crystal & symmetry & case & experiment & theory & remark & calculated min. direct gap [eV] \\
\hline
CdHgSTe & P3m1, trigonal & (11-20)-oriented surface, 6.5 Å thick & - & PBE & - & 1.460 \\
InGaN₂ & P3m1, trigonal & (11-20)-oriented surface, 8.3 Å thick & In0.5Ga0.5N (alloy, wurtzite, P63mc): band gap 1.75 eV (film, 295 K, optical absorption) & HSE06@PBE & - & 1.778 \\
AgLiS & Cmcm, orthorhombic & (100)-oriented surface, 9.0 Å thick & - & HSE06@PBE & - & 3.019 \\
LaCuOS & P-6m2, hexagonal & (11-20)-oriented surface, 8.0 Å thick & bulk LaCuOS (P4/nmm): band gap 3.1 eV (298 K) & PBE+U+D3 & - & 2.541 \\
PbSn₂O₃ & Pmmn, orthorhombic & nanosheet, 2-layer stack & - & HSE06@PBE & - & 3.043 \\
W₂Mo₂S₅Te₃ & Cm, monoclinic & nanosheet, 2-layer stack & - & PBE & - & 1.277 \\
wurtzite AlP & P63mc & (11-20) surface, 7.7 Å film & bulk AlP (zincblende, F-43m): smallest direct gap 3.62 eV (298 K) & GLLB-SC & - & 3.322 \\
Zr₂SnSiO₈ & I-4m2, tetragonal & (100)-oriented surface, 3.4 Å thick & - & PBE & - & 2.579 \\
SnSi₂Ge₃ & I-4m2, tetragonal & (100)-oriented surface, 6.1-Å-thick slab passivated with hydrogen & - & PBE & - & 1.034 \\
SnGe₄SeTe₄ & R3m, rhombohedral & (11-20)-oriented surface, 6.3 Å thick & - & LDA & - & 0.820 \\
hexagonal Na₃Bi & P6₃/mmc, hexagonal & - & Na3Bi (6-layer polytype, P63/mmc): band gap 0.07 eV (film, 4 layers, 4.5 K, scanning tunnelling spectroscopy) & HSE06 & - & 0.237 \\
AlTaN₂O & Cc, monoclinic & - & - & B3LYP & - & 4.702 \\
GeSb₂Te₄ & R3m, rhombohedral & - & - & HSE06 & doubtful: the step to a band edge, which was taken from another method's bands, may not hold here & 0.345 \\
Pb₂SnSe₂Te & Imm2, orthorhombic & (010)-oriented surface, 12.4 Å thick & - & HSE06@PBE & - & 0.958 \\
Al₂CTe & R3m, rhombohedral & (11-20)-oriented surface, 7.2 Å thick & - & PBEsol & - & 0.877 \\
thenardite (Na₂SO₄) & - & (010)-oriented surface, 12.2 Å thick & - & HSE06@PBE & - & 6.134 \\